DFT results

DFT (PBEsol) predicts that Ga2AlP2N in I-4m2 has an elastic stiffness c13 of 78.97 GPa, an elastic stiffness c33 of 154.2 GPa, an elastic stiffness c44 of 68.28 GPa, a Voigt-Reuss-Hill Poisson ratio ν_VRH of 0.273, a Vickers hardness predicted by an empirical model of 8.503 GPa and a polycrystalline longitudinal sound velocity of 6.748 km/s.
DFT (PBEsol) predicts that Ca2ZnN2 in I4/mmm has an elastic stiffness c13 of 44.35 GPa, an elastic stiffness c33 of 239.5 GPa, an elastic stiffness c44 of 28.66 GPa, a Voigt-Reuss-Hill Poisson ratio ν_VRH of 0.270, a polycrystalline longitudinal sound velocity of 6.428 km/s and a transverse acoustic velocity vT in polycrystalline form of 3.611 km/s.
r2SCAN meta-GGA gives BaAlGe in P-6m2 an elastic stiffness c13 of 21.21 GPa, an elastic stiffness c33 of 75.76 GPa, an elastic stiffness c44 of 36.04 GPa, a Drude ħω_p (rms average over x, y and z) of 3.419 eV, an ab-plane unscreened plasma frequency of 3.812 eV and a Drude ħω_p (c-axis component) of 2.449 eV.
DFT (PBEsol) gives hcp Sc in P63/mmc an elastic stiffness c13 of 29.97 GPa, an elastic stiffness c33 of 106.2 GPa, an elastic stiffness c44 of 32.44 GPa, a Voigt-Reuss-Hill Poisson ratio ν_VRH of 0.251, a polycrystalline longitudinal sound velocity of 5.721 km/s and a transverse acoustic velocity vT in polycrystalline form of 3.299 km/s. Experimentally, Sc (P63/mmc) has a C13 of 29.4 GPa (hcp, single crystal, 298 K), a C33 of 107 GPa (single crystal), a C44 of 27.5 GPa (single crystal, 300 K), a Poisson's ratio of 0.279 (α), a longitudinal speed of sound of 5.57 km/s (polycrystal, transducer transit time) and a transverse speed of sound of 3.07 km/s.
r2SCAN meta-GGA gives AlTi in P63/mmc an elastic stiffness c13 of 77.40 GPa, an elastic stiffness c33 of 236.9 GPa, an elastic stiffness c44 of 87.75 GPa, a Voigt-Reuss-Hill Poisson ratio ν_VRH of 0.297, a polycrystalline longitudinal sound velocity of 7.012 km/s and a transverse acoustic velocity vT in polycrystalline form of 3.769 km/s. As measured, AlTi (γ, P4/mmm) has a Poisson's ratio of 0.238.
DFT (PBEsol) predicts that hexagonal La2O2S (at a pressure of 8 GPa) has an elastic stiffness c13 of 103.5 GPa, an elastic stiffness c33 of 200.1 GPa, an elastic stiffness c44 of 79.38 GPa, a Voigt-Reuss-Hill Poisson ratio ν_VRH of 0.316, a polycrystalline longitudinal sound velocity of 5.936 km/s and a transverse acoustic velocity vT in polycrystalline form of 3.077 km/s.
DFT (PBEsol) predicts that TiV2CN2 in P-6m2 has an elastic stiffness c13 of 114.8 GPa, an elastic stiffness c33 of 809.0 GPa, an elastic stiffness c44 of 171.3 GPa, a maximum local spin moment of 0.338 Bohr magnetons, a Drude ħω_p (rms average over x, y and z) of 3.499 eV and an ab-plane unscreened plasma frequency of 3.919 eV.
DFT (PBEsol) gives GaAlP2 in P-4m2 ((001) in-plane biaxial strain of +2%) an elastic stiffness c13 of 59.09 GPa, an elastic stiffness c33 of 114.5 GPa, an elastic stiffness c44 of 62.75 GPa, a strain energy of 6.132 meV per atom, a Voigt-Reuss-Hill Poisson ratio ν_VRH of 0.246 and a polycrystalline longitudinal sound velocity of 6.712 km/s.
DFT (PBEsol) gives Al3PAs2 in I-4m2 an elastic stiffness c13 of 58.21 GPa, an elastic stiffness c33 of 113.4 GPa, an elastic stiffness c44 of 53.70 GPa, a Voigt-Reuss-Hill Poisson ratio ν_VRH of 0.272, a Vickers hardness predicted by an empirical model of 6.260 GPa and a polycrystalline longitudinal sound velocity of 6.347 km/s.
DFT (PBE) gives InAl2SbAs2 in I-4m2 an elastic stiffness c13 of 40.20 GPa, an elastic stiffness c33 of 82.77 GPa, an elastic stiffness c44 of 39.57 GPa, a Voigt-Reuss-Hill Poisson ratio ν_VRH of 0.261, a Vickers hardness predicted by an empirical model of 4.681 GPa and a polycrystalline longitudinal sound velocity of 4.655 km/s.
r2SCAN meta-GGA predicts that NiCuRu in P3m1 has an elastic stiffness c13 of 132.2 GPa, an elastic stiffness c33 of 380.5 GPa, an elastic stiffness c44 of 84.06 GPa, a Drude ħω_p (rms average over x, y and z) of 6.228 eV, an ab-plane unscreened plasma frequency of 6.617 eV and a Drude ħω_p (c-axis component) of 5.366 eV.
DFT (PBEsol) predicts that defect chalcopyrite CdGa2S4 has an elastic stiffness c13 of 34.66 GPa, an elastic stiffness c33 of 58.58 GPa, an elastic stiffness c44 of 34.14 GPa, a Voigt-Reuss-Hill Poisson ratio ν_VRH of 0.267, a polycrystalline longitudinal sound velocity of 4.194 km/s and a transverse acoustic velocity vT in polycrystalline form of 2.366 km/s.
DFT (PBEsol) predicts that MgZnO2 in P-4m2 has an elastic stiffness c13 of 119.2 GPa, an elastic stiffness c33 of 148.6 GPa, an elastic stiffness c44 of 69.49 GPa, a Voigt-Reuss-Hill Poisson ratio ν_VRH of 0.357, a polycrystalline longitudinal sound velocity of 6.641 km/s and a transverse acoustic velocity vT in polycrystalline form of 3.135 km/s.
DFT (PBEsol) predicts that WMoN2 in P3m1 has an elastic stiffness c13 of 249.0 GPa, an elastic stiffness c33 of 677.3 GPa, an elastic stiffness c44 of 50.69 GPa, a Drude ħω_p (rms average over x, y and z) of 5.195 eV, an ab-plane unscreened plasma frequency of 4.566 eV and a Drude ħω_p (c-axis component) of 6.266 eV.
DFT (PBEsol) gives hexagonal close-packed Li an elastic stiffness c13 of 4.43 GPa, an elastic stiffness c33 of 31.29 GPa, an elastic stiffness c44 of 4.11 GPa, a Drude ħω_p (rms average over x, y and z) of 6.532 eV, an ab-plane unscreened plasma frequency of 6.534 eV and a Drude ħω_p (c-axis component) of 6.528 eV. When Li (Im-3m) is measured, the plasma energy is 6.4 eV (by fitting optical data) and the plasma energy is 6.4 eV (Drude fit to optical data).
DFT (PBEsol) gives TiAl3-type TlPd3 in I4/mmm an elastic stiffness c13 of 155.3 GPa, an elastic stiffness c33 of 193.4 GPa, an elastic stiffness c44 of 77.37 GPa, a Voigt-Reuss-Hill Poisson ratio ν_VRH of 0.371, a polycrystalline longitudinal sound velocity of 4.110 km/s and a transverse acoustic velocity vT in polycrystalline form of 1.860 km/s.
DFT (PBEsol) gives AlZrC2 in R-3m an elastic stiffness c13 of 128.6 GPa, an elastic stiffness c33 of 312.5 GPa, an elastic stiffness c44 of 52.06 GPa, a Drude ħω_p (rms average over x, y and z) of 5.621 eV, an ab-plane unscreened plasma frequency of 5.831 eV and a Drude ħω_p (c-axis component) of 5.174 eV.
DFT (PBEsol) gives WAs in I41md an elastic stiffness c13 of 171.5 GPa, an elastic stiffness c33 of 270.1 GPa, an elastic stiffness c44 of 80.48 GPa, a Voigt-Reuss-Hill Poisson ratio ν_VRH of 0.326, a polycrystalline longitudinal sound velocity of 5.026 km/s and a transverse acoustic velocity vT in polycrystalline form of 2.552 km/s.
DFT (PBEsol) gives NbRh2Al in P4/mmm an elastic stiffness c13 of 171.5 GPa, an elastic stiffness c33 of 350.1 GPa, an elastic stiffness c44 of 134.2 GPa, a Voigt-Reuss-Hill Poisson ratio ν_VRH of 0.287, a polycrystalline longitudinal sound velocity of 6.362 km/s and a transverse acoustic velocity vT in polycrystalline form of 3.476 km/s.
r2SCAN meta-GGA gives HfNbGe2 in P4/mmm an elastic stiffness c13 of 45.16 GPa, an elastic stiffness c33 of 317.9 GPa, an elastic stiffness c44 of 34.25 GPa, a Drude ħω_p (rms average over x, y and z) of 4.361 eV, an ab-plane unscreened plasma frequency of 4.118 eV and a Drude ħω_p (c-axis component) of 4.811 eV.
r2SCAN+SOC gives MoAl2 in P6/mmm an elastic stiffness c13 of 76.12 GPa, an elastic stiffness c33 of 392.4 GPa, an elastic stiffness c44 of 66.05 GPa, a Voigt-Reuss-Hill Poisson ratio ν_VRH of 0.298, a polycrystalline longitudinal sound velocity of 6.968 km/s and a transverse acoustic velocity vT in polycrystalline form of 3.735 km/s.
r2SCAN meta-GGA predicts that AgPdSn2 in P-3m1 has an elastic stiffness c13 of 63.01 GPa, an elastic stiffness c33 of 137.9 GPa, an elastic stiffness c44 of 43.55 GPa, a Drude ħω_p (rms average over x, y and z) of 6.912 eV, an ab-plane unscreened plasma frequency of 7.438 eV and a Drude ħω_p (c-axis component) of 5.716 eV.
DFT (PBE) gives WMo2 in I4/mmm an elastic stiffness c13 of 172.0 GPa, an elastic stiffness c33 of 475.8 GPa, an elastic stiffness c44 of 116.2 GPa, a Voigt-Reuss-Hill Poisson ratio ν_VRH of 0.296, a polycrystalline longitudinal sound velocity of 5.835 km/s and a transverse acoustic velocity vT in polycrystalline form of 3.141 km/s.
DFT (PBEsol) gives NiRhAl2 in P4/mmm an elastic stiffness c13 of 161.5 GPa, an elastic stiffness c33 of 246.3 GPa, an elastic stiffness c44 of 123.0 GPa, a Drude ħω_p (rms average over x, y and z) of 5.310 eV, an ab-plane unscreened plasma frequency of 5.381 eV and a Drude ħω_p (c-axis component) of 5.166 eV.
r2SCAN meta-GGA predicts that InAuPdSn in P3m1 has an elastic stiffness c13 of 85.08 GPa, an elastic stiffness c33 of 155.7 GPa, an elastic stiffness c44 of 44.36 GPa, a Drude ħω_p (rms average over x, y and z) of 7.136 eV, an ab-plane unscreened plasma frequency of 7.692 eV and a Drude ħω_p (c-axis component) of 5.867 eV.
DFT-LDA gives AlB2-type TaB2 in P6/mmm an elastic stiffness c13 of 218.2 GPa, an elastic stiffness c33 of 510.1 GPa, an elastic stiffness c44 of 244.6 GPa, a Voigt-Reuss-Hill Poisson ratio ν_VRH of 0.222, a polycrystalline longitudinal sound velocity of 7.079 km/s and a transverse acoustic velocity vT in polycrystalline form of 4.230 km/s.
DFT (PBEsol) predicts that YScGaN3 in P3m1 has an elastic stiffness c13 of 100.4 GPa, an elastic stiffness c33 of 378.4 GPa, an elastic stiffness c44 of 79.95 GPa, a Voigt-Reuss-Hill Poisson ratio ν_VRH of 0.317, a polycrystalline longitudinal sound velocity of 7.193 km/s and a transverse acoustic velocity vT in polycrystalline form of 3.723 km/s.
r2SCAN meta-GGA gives WGeTa in I4mm an elastic stiffness c13 of 157.8 GPa, an elastic stiffness c33 of 413.8 GPa, an elastic stiffness c44 of 63.18 GPa, a Voigt-Reuss-Hill Poisson ratio ν_VRH of 0.331, a polycrystalline longitudinal sound velocity of 4.697 km/s and a transverse acoustic velocity vT in polycrystalline form of 2.360 km/s.
DFT (PBEsol) predicts that AlB2-type ScB2 in P6/mmm (at a pressure of 5 GPa) has an elastic stiffness c13 of 91.96 GPa, an elastic stiffness c33 of 408.4 GPa, an elastic stiffness c44 of 208.9 GPa, a Voigt-Reuss-Hill Poisson ratio ν_VRH of 0.132, a polycrystalline longitudinal sound velocity of 11.48 km/s and a transverse acoustic velocity vT in polycrystalline form of 7.472 km/s.
DFT (PBEsol) predicts that Al4P3As in R3m has an elastic stiffness c13 of 44.47 GPa, an elastic stiffness c33 of 159.8 GPa, an elastic stiffness c44 of 38.78 GPa, a Voigt-Reuss-Hill Poisson ratio ν_VRH of 0.274, a Vickers hardness predicted by an empirical model of 6.663 GPa and a polycrystalline longitudinal sound velocity of 7.222 km/s.
DFT (PBEsol) gives TiSi3C4 in P-4m2 ((001) in-plane biaxial strain of -1%) an elastic stiffness c13 of 143.7 GPa, an elastic stiffness c33 of 367.9 GPa, an elastic stiffness c44 of 61.66 GPa, a strain energy of 2.670 meV per atom, an average in-plane stress (tensile positive) of -3.752 GPa and a Voigt-Reuss-Hill Poisson ratio ν_VRH of 0.320.
DFT (PBEsol) gives YScIn2N4 in R3m an elastic stiffness c13 of 97.03 GPa, an elastic stiffness c33 of 343.3 GPa, an elastic stiffness c44 of 94.22 GPa, a Voigt-Reuss-Hill Poisson ratio ν_VRH of 0.254, a polycrystalline longitudinal sound velocity of 6.891 km/s and a transverse acoustic velocity vT in polycrystalline form of 3.955 km/s.